First-principles data

| Crystal | Space group | Case | Functional | Remark | Result | experiment |
|---|---|---|---|---|---|---|
| HfVCN | Pmn2<sub>1</sub> | - | DFT (r2SCAN) | - | ΔE<sub>f</sub> -0.9 eV/atom | - |
| Zn<sub>2</sub>HfO<sub>4</sub> | C2/m | +1% biaxial strain in the (010) plane | HSE06+BSE | - | n(589 nm) with excitonic effects 2.053 | - |
| MgCuAl | Imma | - | DFT (r2SCAN) | - | ΔE<sub>f</sub> -0.2 eV/atom | - |
| SrNiAgZn | R3m | - | DFT (r2SCAN) | - | volume 22 Å3/atom | - |
| Cd<sub>2</sub>MgSeTe<sub>2</sub> | Cm | - | DFT-PBEsol | doubtful | ε(0) 10 | - |
| SrSn<sub>5</sub> | P6/mmm | - | DFT-PBEsol | - | mass density 6.829 g/cc; average nearest-neighbor distance 3.117 Å; a-axis lattice constant 5.370 Å; lattice parameter c 6.633 Å; average Sn-site bond length (first coordination sphere) 3.382 Å | - |
| Cd<sub>6</sub>Te<sub>3</sub>S<sub>2</sub>Se | Cm | - | hybrid DFT (HSE06) | - | maximum zone-centre phonon frequency ω<sub>max</sub> of the modelled cell 257.0 1/cm; ΔE<sub>mix</sub> vs. P31m Cd<sub>6</sub>S<sub>5</sub>Se and P31m Cd<sub>6</sub>Te<sub>5</sub>Se 18.52 meV per atom | - |
| zincblende indium phosphide | F-43m | +3.6% shear strain between [001] and [110] | Vashishta (force field) | - | minimum optical phonon frequency ω<sub>min</sub> at the Γ point (imaginary modes negative) 315.8 1/cm | - |
| Co<sub>4</sub>GaAl<sub>2</sub>Sn | Pmmm | - | DFT (r2SCAN) | - | ΔE<sub>f</sub> -0.2 eV/atom | - |
| antimony trisulfide (Sb<sub>2</sub>S<sub>3</sub>) | P-1 | - | PET-OMat-S+D3(BJ) (machine-learned potential) | - | volume 26 Å3/atom | Sb2S3 (Pnma): volume = 24.22 Å³/atom (128 K, diffraction) |
| ScZn5 | F-43m | - | r2SCAN-L | - | volume 16 Å3/atom | - |
| CrB-type VB | Cmcm | +1.2% biaxial strain in the (100) plane | r2SCAN+D3(BJ) | - | D(E) averaged from about 0.2 eV below to about 0.2 eV above E<sub>F</sub> 0.295 states/eV per atom; ⟨v<sub>F</sub>⟩ 4.166 10⁵ m/s; strain-induced change in total energy 5.317 meV per atom; mean in-plane stress σ<sub>∥</sub> (positive = tensile) 7.918 GPa | - |